Calculated properties

PBEsol predicts that Zr_La in LaCo4Al (space group P-6m2, no. 187) (1 in 6) has a lattice parameter a of 5.060 Å, a length of lattice vector c of 3.826 Å, a mean dopant–neighbour distance over the 18 closest atoms of 3.004 Å and a relative change in volume per atom of -1.892 %.
r²SCAN predicts that Sc_Ta in D022 TaAl3 (space group I4/mmm, no. 139) (1 in 9) has a lattice parameter a of 3.845 Å, a length of lattice vector c of 8.559 Å, a mean dopant–neighbour distance over the 12 closest atoms of 2.844 Å and a relative change in volume per atom of 1.108 %.
r²SCAN gives Na_Ag (site 1 of 2) in Rb2Ag2GeS4 (space group C2/c, no. 15) (1 in 8) a lattice parameter a of 7.535 Å, a b lattice parameter of 22.26 Å, a length of lattice vector c of 6.396 Å, a mean dopant–neighbour distance over the 2 closest atoms of 2.621 Å and a relative change in volume per atom of 0.846 %.
PBEsol gives MgFe2P2O8 (space group P1, no. 1) a lattice parameter a of 4.888 Å, a b lattice parameter of 5.139 Å and a length of lattice vector c of 6.571 Å.
r²SCAN predicts that Pb_Na (site 1 of 2) in Na2AcYSe4 (space group P2/m, no. 10) (1 in 8) has a lattice parameter a of 7.443 Å, a b lattice parameter of 4.303 Å, a length of lattice vector c of 7.494 Å, a mean dopant–neighbour distance over the 6 closest atoms of 3.031 Å and a relative change in volume per atom of 0.510 %.
r²SCAN predicts that Na_Ba (10-fold site) in Ba3SiO5 (space group I4/mcm, no. 140) (1 in 12) has a lattice parameter a of 7.334 Å, a length of lattice vector c of 11.14 Å, a mean dopant–neighbour distance over the 10 closest atoms of 2.963 Å and a relative change in volume per atom of -0.243 %.
As measured, Cu2ZnSnS4 (I-42m) has a = 5.434, c = 10.856 Å (single crystal, single-crystal diffraction). HSE06 gives Cu2ZnSnS4 (space group I-42m) a lattice parameter a of 5.433 Å and a length of lattice vector c of 10.95 Å.
r²SCAN predicts that SrRu2GeAs (space group I4mm, no. 107) has a lattice parameter a of 4.253 Å and a length of lattice vector c of 10.62 Å.